PBEsol predicts that Cd3ZnTe3S [Pmm2] (+1% uniaxial strain along [001]) has a strain-induced change in total energy of 0.256 meV/atom and a uniaxial stress σ (positive in tension) of 0.279 GPa.

MACE-MPA-0 (machine-learned potential) predicts that CdGa2SiAs4 [I-42m] has a bulk modulus of 63 GPa.

PET-MAD-S 1.6 (machine-learned potential) gives InGaAl4N6 [P3m1] a Voigt–Reuss–Hill shear modulus of 103.8 GPa, a VRH-averaged elastic modulus E of 262.5 GPa, an elastic stiffness c11 of 337.9 GPa, an elastic stiffness c12 of 118.9 GPa, an elastic stiffness c13 of 97.77 GPa and an elastic stiffness c33 of 365.7 GPa.

PBEsol gives Hf2Ir6C [Fm-3m] (remark: doubtful: two programs disagree under PBEsol; without LO-TO splitting) a maximum zone-center phonon frequency (no LO-TO splitting) of 614 cm^-1.

PBEsol gives LaYTl2S4 [P2/m] (+2.4% equibiaxial strain in (001), other strain components zero) (remark: without LO-TO splitting) a maximum zone-center phonon frequency (no LO-TO splitting) of 251 cm^-1.

r2SCAN gives LiSrRhF6 [P312] (remark: doubtful) a m_e* of 6.39 m_e.

MACE-MPA-0 (machine-learned potential) gives In5NP2As2 [R3m] ((0001) biaxial strain, ε = -2.4%) an average volume per atom of 24.7 Å³ per atom.

HSE06 gives V2Ag [Fmmm] a lowest zone-center optical phonon frequency (negative if imaginary) of 58.39 cm^-1.

HSE06 gives TiV2CN2 [P-3m1] a ΔE_f of -1.14 eV/atom.

TM gives CdI2-type HfS2 ([1-100], [11-20] shear strain component = +3.6%) a calculated energy gap of 1.04 eV. Measurements on unstrained HfS2 (P-3m1) find a band gap of 2.06 eV (20 K, transmittance and thermoreflectance).

PBEsol+D3(BJ) predicts that Sn3S2Se4 [P3m1] has a calculated direct band gap of 1.002 eV.

HISS gives PdAuCu2 [R3m] a DOS near E_F (about ±0.2 eV) of 0.249 states/eV per atom and a Fermi velocity averaged over the Fermi surface of 11.34 10⁵ m/s.

PET-OMat-S (machine-learned potential) gives CaLi2SiSTe3 [Cm] a Voigt–Reuss–Hill shear modulus of 10.96 GPa, a VRH-averaged elastic modulus E of 28.54 GPa, a ν_H of 0.302, a speed of sound (longitudinal, polycrystalline) of 3.190 km/s, a polycrystalline shear wave velocity of 1.698 km/s and a Debye temperature (elastic) of 188.0 K.

HSE12s gives KCuSe [Cmcm] a calculated energy gap of 2.72 eV.

HSE06 gives ScZr2Zn [I-4m2] a ΔE_f of -0.03 eV/atom.

LDA predicts that TiZn2Si [P4/mmm] (+2% equibiaxial strain in (001), other strain components zero) has a DOS near E_F (about ±0.2 eV) of 0.297 states/eV per atom, a Fermi velocity averaged over the Fermi surface of 6.286 10⁵ m/s, a strain-induced change in total energy of 11.10 meV/atom and an average of the two in-plane principal stresses (tension taken as positive) of 6.304 GPa.

PET-OMAD-S+D3(BJ) (machine-learned potential) predicts that MgHgS2 [R-3m] (remark: without LO-TO splitting) has a maximum zone-center phonon frequency (no LO-TO splitting) of 391 cm^-1.

r²SCAN+SOC gives K4Na2PAs [P-6m2] a calculated energy gap of 0.65 eV.

rev-vdW-DF2 gives AsH [Cm] a calculated density of 3.837 g/cm³ and a conventional unit cell angle β of 90.18 degrees.

MS-PBEl gives GeSn3Te3Se [Amm2] an average volume per atom of 30.1 Å³ per atom.

PBEsol gives TiMo2CN2 [P3m1] (remark: without LO-TO splitting) a maximum zone-center phonon frequency (no LO-TO splitting) of 733 cm^-1.

r2SCAN predicts that Na2Al2SSe3 [C2] has a calculated density of 3.040 g/cm³, an average nearest-neighbor distance of 2.440 angstrom, a lattice parameter along the a axis of 11.35 angstrom, a b of 6.559 angstrom, a c lattice constant of 6.482 angstrom and a conventional unit cell angle β of 123.4 degrees.

r2SCAN predicts that CaAl2Ga2O7 [P-1] has a mean electronic dielectric constant ε_∞ of 2.893 and a directionally averaged long-wavelength refractive index of 1.701.

r2SCAN predicts that Ba4Se3Te [Pmmm] has an average volume per atom of 38.6 Å³ per atom.